DFT results

Calculations on cubic SrF2 (space group Fm-3m) with LDA (remark: without LO-TO splitting) yield a highest phonon wavenumber at q = 0 (without LO–TO splitting) of 300 cm⁻¹. In experiments on it, the highest zone-centre phonon is 383 cm⁻¹ (fluorite, 300 K). Calculations on oldhamite (CaS) with B3LYP (remark: without LO-TO splitting) yield a highest phonon wavenumber at q = 0 (without LO–TO splitting) of 210 cm⁻¹. Experiment gives it a highest zone-centre phonon of 229 cm⁻¹ (single crystal, infrared reflection). With B3LYP, we obtain for CdSiP<sub>2</sub> (space group I-42d) (remark: without LO-TO splitting) a highest phonon wavenumber at q = 0 (without LO–TO splitting) of 462 cm⁻¹. With r²SCAN, we obtain for tellurobismuthite (Bi<sub>2</sub>Te<sub>3</sub>) (remark: without LO-TO splitting) a highest phonon wavenumber at q = 0 (without LO–TO splitting) of 144 cm⁻¹. In experiments on it, the highest zone-centre phonon is 133 cm⁻¹ (rhombohedral, 300 K, Raman). Calculations on chalcopyrite CuFeS<sub>2</sub> with r²SCAN+D3 (remark: D3 may have made this false; without LO-TO splitting) yield a highest phonon wavenumber at q = 0 (without LO–TO splitting) of 371 cm⁻¹. With rev-vdW-DF2, we obtain for skutterudite CoAs3 (space group Im-3) (remark: without LO-TO splitting) a highest phonon wavenumber at q = 0 (without LO–TO splitting) of 311 cm⁻¹. With PET-OMAD, harmonic, on a structure that the potential relaxed and DFT didn't, we obtain for alpha-MoO<sub>3</sub> (space group Pnma) (remark: without LO-TO splitting) a highest phonon wavenumber at q = 0 (without LO–TO splitting) of 1017 cm⁻¹. Experiment gives MoO3 (Pnma) a highest zone-centre phonon of 1004 cm⁻¹ (298 K, b_u Mo-O1 stretch, infrared spectroscopy). Calculations on stibnite Sb2S3 (space group Pnma) with r²SCAN+rVV10, harmonic (remark: without LO-TO splitting) yield a highest phonon wavenumber at q = 0 (without LO–TO splitting) of 344 cm⁻¹. With r²SCAN+D4, we obtain for CsCl-type TlCl (remark: without LO-TO splitting) a highest phonon wavenumber at q = 0 (without LO–TO splitting) of 49 cm⁻¹. Experimentally, it has a zone-centre TO phonon of 63.2 cm⁻¹. With PET-OMAD, harmonic, on a structure that the potential relaxed and DFT didn't, we obtain for scheelite CaWO<sub>4</sub> (remark: without LO-TO splitting) a highest phonon wavenumber at q = 0 (without LO–TO splitting) of 898 cm⁻¹. In experiments on it, the highest zone-centre phonon is 912 cm⁻¹ (scheelite, quoted from earlier observation). With RPBE, we obtain for zero-dimensional perovskite Cs4PbBr6 (space group R-3c) (remark: without LO-TO splitting) a highest phonon wavenumber at q = 0 (without LO–TO splitting) of 108 cm⁻¹. In experiments on Cs4PbBr6 (R-3c), the highest zone-centre phonon is 126 cm⁻¹ (film, Raman spectroscopy). Calculations on CrBr3 (space group R-3) with r²SCAN+U+rVV10, harmonic (remark: without LO-TO splitting) yield a highest phonon wavenumber at q = 0 (without LO–TO splitting) of 306 cm⁻¹. As measured, it has a highest zone-centre phonon of 278 cm⁻¹ (rhombohedral BiI3 type, single crystal, Raman spectroscopy).